First-principles data

## Mg2SeTe (P3m1), at 6 GPa
DFT (LDA) results
computed energy band gap: 1.96 eV

## triclinic Ca2ScWS3O3 (P1, No. 1)
hybrid DFT (HSE06) results
remark: doubtful: a missing or small moment may come from starting with too little spin, or none
computed energy band gap: 0.00 eV

## rhombohedral NaAlSnPbO6 (R3, No. 146)
SCAN results
remark: doubtful
hole effective mass (harmonic mean over directions): 3.113 m0

## CdP2 (Pna21), +2.4% biaxial strain in the (001) plane, other dimensions held
PET-OMat-S (machine-learned potential) results
wavenumber of the lowest-lying optical phonon at the Brillouin zone centre (negative if imaginary): 56.76 1/cm

## trigonal Pt3Se4Te2 (P3m1, No. 156), uniaxial [11-20] strain of +1.6%
r²SCAN+rVV10 results
computed energy band gap: 0.00 eV

## orthorhombic Hf2TeSe (Imma, No. 74)
BEEF-vdW results
formation energy from the elements: -0.81 eV per atom

## rhombohedral Ga2Se2Te (R-3m, No. 166)
MGGAC results
near-Fermi-level density of states (DOS, window half-width ≈ 0.2 eV): 0.223 states/eV per atom

## cubic BaSrSi4 (F-43m, No. 216)
DFT (r2SCAN) results
ρ: 3.788 g cm⁻³
mean nearest-neighbor separation: 2.795 Å
lattice parameter a: 8.394 Å
mean Si-site bond distance (CN = 6): 2.942 Å

## tetragonal B4P2AsSb (P-4m2, No. 115)
DFT (r2SCAN) results
computed energy band gap: 0.82 eV

## monoclinic GaAlB2Sb4 (Cm, No. 8)
DFT (PBEsol) results
remark: without LO-TO splitting
ω_max(Γ): 555 1/cm

## orthorhombic PdPt5Ag2 (Immm, No. 71)
hybrid DFT (HSE06) results
volume per atom: 15.5 Å^3/atom

## tetragonal Ta3Mo5 (P4/mmm, No. 123)
DFT (PBEsol) results
remark: without LO-TO splitting
ω_max(Γ): 271 1/cm

## trigonal CsLaTe2O8 (P-3m1, No. 164)
DFT (r2SCAN) results
formation energy from the elements: -1.69 eV per atom

## orthorhombic Si2GeSn (Fmm2, No. 42)
GFN1-xTB (tight binding) results
volume per atom: 25.9 Å^3/atom

## monoclinic BaSrBi10 (C2/m, No. 12)
DFT (r2SCAN) results
remark: doubtful: it relaxed to a cell whose proportions differ from the given one's by over 8%
volume per atom: 35.6 Å^3/atom

## orthorhombic Rb4Au4Se3S (Imm2, No. 44)
PET-OMAD-S (machine-learned potential) results
vt (polycrystal): 0.994 km/s
Debye temperature ΘD from the average sound velocity: 105.0 K

## trigonal HfSn2O6 (P-31m, No. 162), in the unit cell of HfPt2O6
DFT (PBEsol) results
wavenumber of the lowest-lying optical phonon at the Brillouin zone centre (negative if imaginary): 80.02 1/cm
direction-averaged optical dielectric constant: 4.551
mean long-wavelength refractive index: 2.133
signed birefringence (nε − nω): -0.090

## ZrIr2Zn (P4/mmm), +1.5% biaxial strain in the (110) plane
DFT (LDA) results
computed energy band gap: 0.00 eV

## delta-TaNi3
DFT (LDA) results
remark: doubtful: it includes the strain energy of another functional's geometry
formation energy from the elements: -0.39 eV per atom

## Mg2GeO4 (Cmc21), on the lattice of Mg2SiO4
DFT (r2SCAN) results
remark: without LO-TO splitting
ω_max(Γ): 820 1/cm
experiment: unstrained Mg2GeO4 (Fd-3m): highest zone-centre phonon = 777 cm⁻¹ (powder, Raman)

## Cd3HgS2Se2 (R3m), +1% biaxial strain in the (10-10) plane
DFT (r2SCAN) results
wavenumber of the lowest-lying optical phonon at the Brillouin zone centre (negative if imaginary): 22.81 1/cm

## tetragonal Sr2Fe2OS2F2 (I4/mmm, No. 139)
MACE-MPA-0 (machine-learned potential) results
volume per atom: 17.6 Å^3/atom
experiment: volume = 16.32 Å³/atom (293 K, diffraction)

## monoclinic La2Al2TeSe3 (Pm, No. 6)
PET-OMAD-S (machine-learned potential) results
volume per atom: 24.9 Å^3/atom

## MgO (Fm-3m), +1.2% biaxial strain in the (110) plane
DFT (LDA) results
computed direct gap Eg,dir: 4.785 eV
experiment: unstrained MgO (Fm-3m): band gap = 7.8 eV